Hf2Ge (space group I4/mcm) by r²SCAN => volume 19.1 Å³ per atom
Sn3Te (space group P4/mmm) by HSE06 (remark: doubtful) => density of states within about 0.4 eV of the Fermi level 0.361 states/eV per atom
CsKV2N4 (space group F-43m) by HSE06 (remark: doubtful) => hole mass (harmonic mean over directions) 0.289 m_e
Cu3AsS4 (space group P-43m) by r²SCAN+D4 => density of states within about 0.4 eV of the Fermi level 0.336 states/eV per atom
monoclinic Cu2SiS3 by PBEsol => lattice constant a 6.283 Å, lattice constant b 11.04 Å, lattice constant c 6.281 Å, density 4.042 g/cm³, mean distance to the nearest neighbour 2.179 Å, β of the conventional cell 108.6 ° [expt.: a = 6.332, c = 6.273 Å (single crystal, single-crystal X-ray diffraction, on the paper's own axes), density = 3.63 g/cm³ (low-temperature)]
ordered Cs2.5K0.5Sb (space group P-6m2) by LDA => theoretical band gap 0.00 eV
W6MoNb (space group Pmmn), 2/2 superlattice by PBEsol => energy of formation -0.04 eV per atom
ordered Ta2Mo0.5W0.5Fe (space group P4/mmm), 1/1 superlattice by r²SCAN => density of states within about 0.4 eV of the Fermi level 0.687 states/eV per atom, spin polarisation near the Fermi level 16.17 %, largest spin moment on one atom 1.815 μB